Simulation summary

[PBEsol] TiCrC2 (No. 123) (remark: doubtful): density = 5.731 g/cm³, mean distance to the nearest neighbour = 2.069 Å, lattice constant a = 2.945 Å, lattice constant c = 4.137 Å, mean distance from the Cr site to its 6 nearest neighbours = 2.078 Å
[PBE] HfPt5 (No. 216): density = 18.91 g/cm³, mean distance to the nearest neighbour = 2.762 Å, lattice constant a = 7.401 Å, mean distance from the Pt site to its first shell of neighbours = 2.811 Å
[LDA] Mg2ZnCu3 (No. 166): density = 6.145 g/cm³, mean distance to the nearest neighbour = 2.565 Å, lattice constant a = 4.919 Å, lattice constant c = 11.79 Å, mean distance from the Zn site to its 6 nearest neighbours = 2.424 Å
[PBEsol] Co2NiSi6 (No. 12), ordered variant in C2/m: density = 5.056 g/cm³, mean distance to the nearest neighbour = 2.294 Å, lattice constant a = 6.522 Å, lattice constant b = 11.28 Å, lattice constant c = 6.535 Å, β of the conventional cell = 109.4 °
[PBE] Be4CuAl (No. 216), -1.5% equibiaxial strain in (110): density = 3.734 g/cm³, mean distance to the nearest neighbour = 2.261 Å, shortest distance from Cu to its first shell of neighbours = 2.500 Å, longest distance from Cu to its first shell of neighbours = 2.653 Å, strain normal to the (110) plane = 0.582 %
[r2SCAN] BaAu2O4 (I41/a): density = 9.174 g/cm³, mean distance to the nearest neighbour = 2.117 Å, lattice constant a = 6.471 Å, lattice constant c = 10.29 Å, mean distance from the Ba site to its 8 nearest neighbours = 2.766 Å; vs observed: a = 6.43 Å (single crystal, single-crystal X-ray diffraction)
[r2SCAN] Pd3Al7 (No. 229): density = 5.092 g/cm³, mean distance to the nearest neighbour = 2.554 Å, lattice constant a = 8.719 Å, mean distance from the Al site to its first shell of neighbours = 2.648 Å
[PBE] Ta2Co (No. 140): density = 14.97 g/cm³, mean distance to the nearest neighbour = 2.572 Å, lattice constant a = 6.126 Å, lattice constant c = 4.976 Å, mean distance from the Co site to its 10 nearest neighbours = 2.589 Å; vs observed: a = 6.116, c = 4.969 Å (diffraction)
[PBE] Ta2O5 (No. 59): density = 7.398 g/cm³, mean distance to the nearest neighbour = 1.923 Å, lattice constant a = 3.870 Å, lattice constant b = 13.13 Å, lattice constant c = 3.905 Å, shortest distance from Ta to another atom = 1.884 Å; vs observed: Ta2O5 (phase not stated): density = 8.2 g/cm³ (printed as specific gravity)
[rev-vdW-DF2] Ga3ScB2N6 (No. 156): density = 4.653 g/cm³, mean distance to the nearest neighbour = 1.824 Å, lattice constant a = 2.962 Å, lattice constant c = 16.90 Å, mean distance from the Sc site to its 4 nearest neighbours = 2.074 Å
[r2SCAN] rock-salt SrS (Fm-3m), +1% uniaxial strain along [001]: density = 3.576 g/cm³, mean distance to the nearest neighbour = 3.017 Å, shortest distance from S to its first shell of neighbours = 3.017 Å, longest distance from S to its first shell of neighbours = 3.052 Å, mean transverse strain = -0.136 %; vs observed: unstrained SrS (Fm-3m): density = 3.643 g/cm³
[PBE] MgGeO2 (C2/m): density = 3.159 g/cm³, mean distance to the nearest neighbour = 1.943 Å, lattice constant a = 10.97 Å, lattice constant b = 3.296 Å, lattice constant c = 8.691 Å, β of the conventional cell = 120.4 °